* TbMgAg (space group P$\bar{6}$2m, #189): DFT (PBE) bulk elastic modulus 58 GPa
* beryllium aluminate (space group P$\bar{3}$m1, #164): DFT (r2SCAN) density 3.68 g cm⁻³, atomization energy per atom 6.36 eV/atom [experimental value: BeAl2O4 (chrysoberyl, Pnma): density 3.76 g/cm³ (298 K)]
* HfAsPS$_{2}$ (space group R3m, #160): hybrid DFT (HSE06) calculated direct band gap 1.59 eV
* Fe$_{2}$O(PO$_{4}$) (space group I4$_{1}$md, #109): r2SCAN+U site magnetic moment (max.) 3.79 μ_B, saturation magnetization 0.00 T, energy by which FM order is favored over the best competing order -52.9 meV per magnetic atom [experimental value: Fe2O(PO4) (Pnma): ordered moment 4.22 μB (for Fe, the larger of two iron sites, at 12.1 K)]
* Ag$_{3}$CuF$_{6}$ (space group P2$_{1}$/c, #14): DFT (r2SCAN) formation energy per atom -1.45 eV/atom
* OsRhBeSi (space group I4/mmm, #139): DFT (r2SCAN) modulus of rigidity (G) 136 GPa, elastic modulus 349 GPa
* Li$_{2}$MgI$_{4}$ (space group I$\bar{4}$2m, #121): r2SCAN+rVV10 magnetization M 0.00 μB/atom
* ScRh$_{3}$Zn$_{4}$ (space group Cmcm, #63): DFT (r2SCAN) formation energy per atom -0.54 eV/atom
* LiMnFeO$_{4}$ (space group Pmn2$_{1}$, #31): r2SCAN+U site magnetic moment (max.) 3.86 μ_B, saturation magnetization 0.00 T, energy by which FM order is favored over the best competing order -93 meV per magnetic atom
* WSe$_{4}$ (space group C2/c, #15): r2SCAN+rVV10 mean atomic volume 22.2 Å3/atom
* TlCuHfTe3 (space group Cmcm): hybrid DFT (HSE06) calculated direct band gap 0.48 eV
* hexagonal barium chloride: r2SCAN+rVV10 formation energy per atom -3.03 eV/atom [experimental value: BaCl2 (Pnma): formation enthalpy -858.5 kJ/mol (298 K, experimental value from the JANAF tables)]
* RbKAgMgF$_{6}$ (space group P4mm, #99): DFT (r2SCAN) site magnetic moment (max.) 0.28 μ_B, saturation magnetization 0.00 T, energy by which FM order is favored over the best competing order -17 meV per magnetic atom
* TiBe$_{2}$Si (space group R$\bar{3}$m, #166): DFT (r2SCAN) magnetization M 0.00 μB/atom
* K$_{2}$NiOsO$_{6}$ (space group Fm$\bar{3}$m, #225): r2SCAN+U mean atomic volume 12.1 Å3/atom
* gold(I) chloride (space group Cmcm, #63): r2SCAN+rVV10 calculated direct band gap 2.64 eV
* Cs$_{2}$CrI$_{3}$Br (space group Pmn2$_{1}$, #31): r2SCAN+U density 3.61 g cm⁻³, E$_{hull}$ (compound itself excluded from the hull) 32 meV atom⁻¹
* Sc$_{2}$VMoC$_{4}$ (space group P$\bar{6}$m2, #187): DFT (r2SCAN) mean atomic volume 10.9 Å3/atom
* TiVB$_{4}$ (space group I$\bar{4}$m2, #119): DFT (r2SCAN) density 4.86 g cm⁻³, E$_{hull}$ (compound itself excluded from the hull) 21 meV atom⁻¹, atomization energy per atom 6.61 eV/atom, N(E$_{F}$) 0.29 per eV per atom
* normal spinel magnesium orthotitanate: PBE0 calculated electronic band gap 7.19 eV
* αII-vanadyl phosphate: hybrid DFT (HSE06) calculated electronic band gap 3.63 eV
* alpha-dicalcium silicate (space group P$\bar{3}$m1, #164): DFT (r2SCAN) calculated electronic band gap 3.98 eV
* Hf$_{2}$NiPt (space group Amm2, #38): DFT (r2SCAN) mean atomic volume 17.4 Å3/atom
* TlInBr$_{2}$ (space group R$\bar{3}$m, #166): DFT (r2SCAN) magnetization M 0.00 μB/atom
* Cu2TcCl6 (space group R-3), transition: Néel: r2SCAN+rVV10 fit to orders Weiss temperature θ from a fit to spin-configuration energies -107 K
* phosphorus oxynitride (space group Cc, #9): hybrid DFT (HSE06) calculated direct band gap 7.22 eV, density 2.64 g cm⁻³, E$_{hull}$ (compound itself excluded from the hull) -53 meV atom⁻¹
* MnCrVO$_{6}$ (space group P4$_{2}$nm, #102): r2SCAN+U formation energy per atom -2.15 eV/atom
* Lu$_{4}$Ni (space group Pbcm, #57): DFT (PBE) density 9.94 g cm⁻³, E$_{hull}$ (compound itself excluded from the hull) 29 meV atom⁻¹, atomization energy per atom 4.47 eV/atom, N(E$_{F}$) 1.35 per eV per atom
* K2LiVCl6 (space group C2/m): r2SCAN+U+rVV10 calculated electronic band gap 1.59 eV
* KCo2F6 (space group P312): r2SCAN+U (remark: the magnetic order is undecided) site magnetic moment (max.) 3.14 μ_B, saturation magnetization 0.59 T, energy by which FM order is favored over the best competing order 0.0 meV per magnetic atom
* SmCrTeO$_{6}$ (space group P$\bar{3}$1c, #163): hybrid DFT (HSE06) (remark: 4f moments left out) magnetization M 0.00 μB/atom
* Si$_{5}$TeO$_{12}$ (space group C2, #5): DFT (r2SCAN) formation energy per atom -2.61 eV/atom